Simulation summary

According to LDA, tetragonal Re2MoO9 (P4/mmm, no. 123) (+1.5% (110) biaxial strain) has a DOS near EF (about ±0.4 eV) of 0.171 states/eV per atom, an energy relative to the unstrained structure of 7.724 meV per atom and a half-trace of the in-plane stress tensor (compression negative) of 6.415 GPa.
According to optB88-vdW, hexagonal NbN (niobium(III) nitride) (P63mc, no. 186) has a DOS near EF (about ±0.2 eV) of 0.307 states/eV per atom and an average vF of 3.043 10⁵ m/s.
According to MACE-MPA-0 (machine-learned potential), CuAl2-type Zr2Ni (+0.8% (001) biaxial strain) has an energy relative to the unstrained structure of 1.385 meV per atom and a half-trace of the in-plane stress tensor (compression negative) of 1.481 GPa.
According to LDA, monoclinic Pt3LiPd (P21/m, no. 11) (remark: doubtful: it includes the strain energy of another functional's geometry) has an E − E(P2/m ordering) of 22.88 meV per atom.
According to PBEsol, InGa2P2Sb (P3m1) (on the lattice of InGa2As2Sb) has an average nearest-neighbor distance ⟨dNN⟩ of 2.526 Å and an avg. NN distance at the P site (4 neighbors) of 2.517 Å.
According to PBE, tetragonal Co2GeSi (P4/mmm, no. 123) has a net spin moment of 0.21 μ_B/atom.
According to PET-OMAD-S+D3(BJ) (machine-learned potential), alpha-quartz silicon(IV) oxide (P3221, no. 154) has an atomic volume of 12.3 Å³/atom. Experimentally, it has a volume of 12.55 Å³/atom (diffraction).
According to GFN1-xTB (tight binding), orthorhombic HfZrTi2S8 (Cmm2, no. 35) ((001) biaxial strain, ε∥ = +2%, ε⊥ = 0) has a reciprocal of the direction-averaged inverse hole effective mass of 0.309 m_e, an energy relative to the unstrained structure of 8.836 meV per atom and a half-trace of the in-plane stress tensor (compression negative) of 3.309 GPa.
According to PBE, rhombohedral PdNi6 (R-3, no. 148) has a lattice parameter a of 6.717 Å, a unit-cell parameter c of 6.226 Å, a density of 9.389 g/cm3, an average nearest-neighbor distance ⟨dNN⟩ of 2.487 Å, a shortest Pd nearest-neighbour distance of 2.559 Å and a largest Pd–ligand distance in the first coordination shell of 2.570 Å.
According to PBE, rhombohedral ZrNbCN (R3m, no. 160) has a DOS near EF (about ±0.2 eV) of 0.339 states/eV per atom, an average vF of 6.510 10⁵ m/s, a polarization-averaged intraband plasma energy of 6.146 eV, an intraband plasma frequency ωp (E ∥ ab) of 6.645 eV, a c-axis Drude plasma frequency of 4.998 eV and a ρ0λ averaged over transport directions of 9.512 10⁻¹⁶ Ω m².
According to PBEsol, rhombohedral InGaO3 (R32, no. 155) (-1.5% (10-10) biaxial strain) has an energy relative to the unstrained structure of 4.792 meV per atom and a half-trace of the in-plane stress tensor (compression negative) of -4.328 GPa.
At the r2SCAN level, hexagonal Ge3Si3N8 (P-6, no. 174) shows a calculated Eg^dir of 3.482 eV.
At the MACE-MPA-0 (machine-learned potential) level, rhombohedral In2Ga2PAs3 (R3m, no. 160) shows an atomic volume of 25.9 Å³/atom.
At the r2SCAN level, a two-dimensional structure of HfTiS2Se2 shows a lattice parameter a of 3.610 Å, a b-axis lattice constant of 6.238 Å, an average nearest-neighbor distance ⟨dNN⟩ of 2.502 Å, a z_max − z_min of the atomic positions of 2.981 Å, a shortest S nearest-neighbour distance of 2.448 Å and a largest S–ligand distance in the first coordination shell of 2.512 Å.
At the PBEsol level, KBiHf2O6 (Amm2) (+1.5% biaxial strain in the (100) plane, other dimensions held) shows a calculated E_gap of 3.50 eV.
According to RPBE, cubic W6PtAl (Pm-3, no. 200) has a calculated E_gap of 0.00 eV.
According to r2SCAN, a two-dimensional structure of ZrSn2PtSe8 has an ionization potential of 6.00 eV.
According to LAK, cubic In4SbAs3 (P-43m, no. 215) has an atomic volume of 31.8 Å³/atom.
According to WC, MnFeCoPd (P4mm) has a DOS near EF (about ±0.2 eV) of 1.250 states/eV per atom, an average vF of 1.972 10⁵ m/s, a DOS spin polarization near EF of 23.55 % and a maximum local spin moment of 2.666 Bohr magnetons.
At the HSE06 level, cubic K6NI3 (Fm-3m, no. 225) (keeping the Tl6NI3 lattice) shows a calculated Eg^dir of 0.670 eV.
According to GW (G₀W₀@PBEsol), orthorhombic ZrTiO4 (zirconium titanate) (Cmmm, no. 65) ((100) biaxial strain, ε∥ = -2.4%, ε⊥ = 0) has a calculated E_gap of 3.73 eV. In experiments on unstrained ZrTiO4 (alloy, Pbcn), the band gap is 3.65 eV (diffuse reflectance at room temperature).
At the PBE+U level, Sr2B2CrO7 (P-421m) shows an atomic volume of 12.1 Å³/atom.
At the PBEsol level, Li6CoMnN4 (I222) (-1.5% biaxial strain in the (001) plane) (remark: doubtful) shows an atomic volume of 8.4 Å³/atom.
At the PBEsol level, tetragonal RbMnSb (P4/nmm, no. 129) ((001) biaxial strain, ε∥ = +3%, ε⊥ = 0) shows an average nearest-neighbor distance ⟨dNN⟩ of 3.047 Å, a shortest Sb nearest-neighbour distance of 2.754 Å and a largest Sb–ligand distance in the first coordination shell of 2.754 Å.
At the r2SCAN level, monoclinic NbO2 (niobium(IV) oxide) (C2/m, no. 12) shows a DOS near EF (about ±0.4 eV) of 0.267 states/eV per atom.
According to MACE-MPA-0 (machine-learned potential), tetragonal SnPbGe2 (P-4m2, no. 115) has an atomic volume of 30.3 Å³/atom.
At the PBE level, hexagonal Cu6GaBi (P-6m2, no. 187) (+1% (0001) biaxial strain) shows an atomic volume of 14.8 Å³/atom.
At the LDA level, hexagonal Mo2VSnS8 (P-6m2, no. 187) (remark: doubtful: it includes the strain energy of another functional's geometry) shows an E_f of -0.86 eV per atom.
At the EAM (force field) level, Cu (copper) ((001) biaxial strain, ε∥ = +2%, ε⊥ = 0) shows an energy relative to the unstrained structure of 8.125 meV per atom and a half-trace of the in-plane stress tensor (compression negative) of 5.254 GPa.
At the HSE06 level, rhombohedral HgSnSe2 (R-3m, no. 166) shows a calculated E_gap of 0.00 eV.
At the GFN1-xTB (tight binding) level, hexagonal diamond Si (P63/mmc) (+1.6% uniaxial strain along [0001]) shows a lowest Γ-point phonon frequency excluding acoustic modes (imaginary reported as negative) of 94.36 1/cm.
At the optB88-vdW level, HfSiO4 (I41/amd) (+2.25% shear strain between [100] and [001]) shows an energy relative to the unstrained structure of 1.956 meV per atom and a shear stress of 2.582 GPa.